{"compound": "C11b NbSi2", "method": "DFT (PBEsol)", "mean atomic volume [Å³ per atom]": 14.5, "lab value": "NbSi2 (P6222): volume = 14.60 Å³/atom (diffraction)"}